{"compound": "CuMoTiHf", "space_group": "No. 44", "method": "SOGGA", "volume per atom [Å^3/atom]": 16}
{"compound": "Mo", "space_group": "No. 229", "method": "PET-OMAD-S (machine-learned potential)", "volume per atom [Å^3/atom]": 15, "lab value": "volume 15.57 Å³/atom (diffraction)"}
{"compound": "LuScSe2", "space_group": "P4/mmm", "method": "MS-B86bl", "remark": "doubtful: the cell isn't fully relaxed", "volume per atom [Å^3/atom]": 22}
{"compound": "Ba4SiGeO8", "space_group": "Pmn21", "method": "DFT-PBEsol", "volume per atom [Å^3/atom]": 16}
{"compound": "ScHfTi2C4", "space_group": "P2/m", "method": "MS0", "volume per atom [Å^3/atom]": 11}
{"compound": "VTa5", "space_group": "No. 123", "method": "MACE-MPA-0 (machine-learned potential)", "volume per atom [Å^3/atom]": 17}
{"compound": "Bi2O3", "space_group": "R3m", "method": "rev-vdW-DF2", "volume per atom [Å^3/atom]": 19, "lab value": "Bi2O3 (P-421c): volume 16.88 Å³/atom (diffraction)"}
{"compound": "Na2RbGd3S6", "space_group": "No. 12", "method": "DFT-r2SCAN", "volume per atom [Å^3/atom]": 25}
{"compound": "TaWNb2C4", "space_group": "No. 8", "method": "PET-OMat-S (machine-learned potential)", "volume per atom [Å^3/atom]": 11}
{"compound": "Ga4Ba2TeSe7", "space_group": "No. 6", "method": "DFT-HSE06", "volume per atom [Å^3/atom]": 30}
{"compound": "Ti2TaCu3", "space_group": "P2/m", "method": "MACE-MPA-0 (machine-learned potential)", "volume per atom [Å^3/atom]": 15}
{"compound": "CsIn2NbTe4", "space_group": "I-42m", "method": "DFT-r2SCAN", "volume per atom [Å^3/atom]": 40}
{"compound": "CdPb4STe4", "space_group": "No. 166", "method": "DFT-HSE06", "volume per atom [Å^3/atom]": 31}
{"compound": "SrBaGe4Sb4", "space_group": "No. 10", "method": "r2SCAN+rVV10", "volume per atom [Å^3/atom]": 29}
{"compound": "HfPd2Si2", "space_group": "I4/mmm", "method": "DFT-PBEsol", "volume per atom [Å^3/atom]": 15}
{"compound": "HfTi2Ga3", "space_group": "P-3m1", "method": "PET-OMat-S (machine-learned potential)", "volume per atom [Å^3/atom]": 17}
{"compound": "Cd5ZnMgTe7", "space_group": "No. 8", "system": "pressure: 2 GPa", "method": "DFT-PBEsol", "volume per atom [Å^3/atom]": 32}
{"compound": "SrRu2SiAs", "space_group": "I4mm", "method": "HISS", "volume per atom [Å^3/atom]": 18}
{"compound": "GaLaSi", "space_group": "No. 47", "method": "DFT-PBEsol", "volume per atom [Å^3/atom]": 22}
{"compound": "B2PAs", "space_group": "P-4m2", "system": "-1.2% uniaxial strain along [100]", "method": "DFT-r2SCAN", "volume per atom [Å^3/atom]": 13}
{"compound": "SrCdS2O8", "space_group": "R-3", "method": "DFT-r2SCAN", "volume per atom [Å^3/atom]": 13}
{"compound": "BiY2O2", "space_group": "No. 139", "method": "DFT-r2SCAN", "volume per atom [Å^3/atom]": 20}
{"compound": "Zn4Hg2Se3Te3", "space_group": "No. 156", "method": "Stillinger-Weber (force field)", "volume per atom [Å^3/atom]": 27}
{"compound": "Rb2AgBiCl6", "space_group": "Fm-3m", "method": "PET-OMAD-S (machine-learned potential)", "volume per atom [Å^3/atom]": 30}